{"formula": "Fe2LaSi", "sg": "P63/mmc", "xc": "LAK", "remark": "doubtful: it includes the strain energy of another functional's geometry", "E_form [eV/atom]": -0.09}
{"formula": "Ge3Sn4C5", "sg": "P3m1", "xc": "r²SCAN", "E_form [eV/atom]": 0.86}
{"formula": "In6AlAs6Bi", "sg": "R3m", "xc": "PBEsol+D3(BJ)", "remark": "doubtful: it includes the strain energy of another functional's geometry", "E_form [eV/atom]": -0.10}
{"formula": "fluoroperovskite CaTlF3", "xc": "MS1", "E_form [eV/atom]": -3.00}
{"formula": "La4SnPbGe4", "sg": "P4/m", "xc": "PBEsol", "E_form [eV/atom]": -0.82}
{"formula": "Cr2AlC", "sg": "R3m", "xc": "RPA@PBEsol", "remark": "doubtful: it includes the strain energy of another functional's geometry", "E_form [eV/atom]": -0.17}
{"formula": "PuSi3", "sg": "Pm-3m", "xc": "LDA", "remark": "not the ground state", "E_form [eV/atom]": -0.50}
{"formula": "Li8Ag", "sg": "I4/mmm", "xc": "HSE06", "remark": "doubtful: it includes the strain energy of another functional's geometry", "E_form [eV/atom]": -0.05}
{"formula": "USnS", "sg": "P4/nmm", "xc": "rVV10", "E_form [eV/atom]": -1.01}
{"formula": "TaF3Br", "sg": "C2/m", "xc": "rVV10", "E_form [eV/atom]": -2.65}
{"formula": "UCr2", "sg": "Imma", "xc": "PBEsol", "E_form [eV/atom]": 0.22}
{"formula": "ZnAg2Cd3", "sg": "Cmmm", "xc": "MACE-MPA-0 (machine-learned potential)", "E_form [eV/atom]": -0.02}
{"formula": "Pb2CuAgBa", "sg": "P4/nmm", "xc": "r2SCAN+rVV10+SOC", "E_form [eV/atom]": -0.31}
{"formula": "RuRhCo2Al4", "sg": "I4/mmm", "xc": "SCAN+rVV10", "remark": "doubtful: it includes the strain energy of another functional's geometry", "E_form [eV/atom]": -0.90}
{"formula": "NiAuP", "sg": "P4/nmm", "xc": "HSE06", "remark": "doubtful: it includes the strain energy of another functional's geometry", "E_form [eV/atom]": -0.04}
{"formula": "ScIn2Al2N5", "sg": "R3m", "case": "R3m order with 10% unlike pairs", "xc": "GAM", "remark": "doubtful: it includes the strain energy of another functional's geometry", "E_form [eV/atom]": -0.19}
{"formula": "ZnMg3S3Te", "sg": "Pm", "xc": "PBEsol+D3(BJ)", "E_form [eV/atom]": -1.14}
{"formula": "Pt2MnSb", "sg": "Fm-3m", "xc": "PET-OMat-S (machine-learned potential)", "E_form [eV/atom]": -0.23}
{"formula": "K2BiSbO4", "sg": "C2", "xc": "LDA", "E_form [eV/atom]": -1.54}
{"formula": "PbS (lead monosulfide)", "sg": "I4/mmm", "xc": "RPA@r2SCAN", "remark": "doubtful: it includes the strain energy of another functional's geometry", "E_form [eV/atom]": -0.63, "expt.": "PbS (Fm-3m): formation enthalpy = -100.4 kJ/mol (298 K)"}
{"formula": "TmCuGe", "sg": "P63mc", "xc": "SevenNet-l3i5 (machine-learned potential)", "E_form [eV/atom]": -0.69}
{"formula": "Cu3ZnO4", "sg": "Pm-3n", "xc": "r²SCAN", "E_form [eV/atom]": -0.83}
{"formula": "PdNi5B2", "sg": "Immm", "xc": "PBEsol", "E_form [eV/atom]": -0.19}
{"formula": "Hf4Co2NiIr", "sg": "Pmm2", "xc": "r²SCAN", "E_form [eV/atom]": -0.53}
{"formula": "Sn2CuNi8Co", "sg": "P3m1", "xc": "HSE06", "remark": "doubtful: the cell isn't fully relaxed", "E_form [eV/atom]": -0.08}
{"formula": "CoIrLaO6", "sg": "P312", "xc": "BLYP", "remark": "doubtful: it includes the strain energy of another functional's geometry", "E_form [eV/atom]": -1.71}
{"formula": "TiHf2S5Se", "sg": "P3m1", "xc": "rev-vdW-DF2", "E_form [eV/atom]": -1.56}
{"formula": "Sn2Au2Ce", "sg": "I4/mmm", "xc": "LDA", "E_form [eV/atom]": -0.46}
{"formula": "beta-mercury(II) sulfide", "sg": "F-43m", "xc": "r²SCAN", "E_form [eV/atom]": -0.19, "expt.": "formation enthalpy = -46.7 kJ/mol, or -0.242 eV/atom (298.15 K, critically selected value)"}
{"formula": "Ni3NbTa", "sg": "P4mm", "xc": "OFR2", "remark": "doubtful: it includes the strain energy of another functional's geometry", "E_form [eV/atom]": -0.26}
{"formula": "Al2SSe2", "sg": "Cc", "xc": "PBEsol", "E_form [eV/atom]": -0.89}
{"formula": "Li2PbF6", "sg": "R3", "xc": "PBEsol", "E_form [eV/atom]": -2.40}